compound  symmetry  system  lab value  method  remark  result
Al5P2As3  R3m  (11-20) surface, 6.0 Å film  -  PBE+D4  -  IP 5.33 eV
CdZn3O4  P3m1  -  -  PBE  -  unit-cell edge length a 3.349 Å; unit-cell parameter c 11.03 Å; density 5.772 g/cm³; avg. NN distance r$_{NN}$ 2.015 Å; minimum distance between any two atoms 1.972 Å
hcp Co  P63/mmc  (0001) surface, 9.9 Å film  work function = 5.1 eV (hcp, (0001) face, 300 K, photoemission)  PBE  -  WF 3.85 eV
TiTaCN (11$\bar{2}$0) surface  R3m  6.1 Å thick film  -  PBE  doubtful: it includes the strain energy of another functional's geometry  surface energy 3.10 J m-2
PdPt$_3$S$_4$  Fmmm  -  -  PBEsol  -  compression modulus 140 GPa
ordered In$_2$S$_{1.5}$Te$_{1.5}$  Cm  2D sheet, thickness 1 layer  -  PBE+D3(BJ)  doubtful  IP 5.30 eV
InAlNSb (11$\bar{2}$0) surface  P3m1  3.9 Å thick film  -  PBEsol  -  electron affinity χ 3.66 eV
Li$_5$ScN$_2$Te  P4/mmm  Sc$_\text{i}^{0}$, 36-atom supercell, elemental reference states  -  PET-OMat-S (machine-learned potential)  -  defect formation energy -0.33 eV
Ti$_4$Ni$_4$PtGeSi$_2$  Pm  -  -  PBEsol  -  calculated bandgap energy 0.00 eV
HfSSe  -  2D sheet  -  PBEsol  -  effective mass of electrons 0.30 m0
zircon-type hafnium silicate (110) surface  -  7.0 Å thick film  -  LDA  -  electron affinity χ 3.94 eV
Ta3NbO10  Cm  -  -  PBEsol  -  average distance from Ta to its 6 nearest neighbors 1.987 Å; average distance from Nb to its 6 nearest neighbors 1.993 Å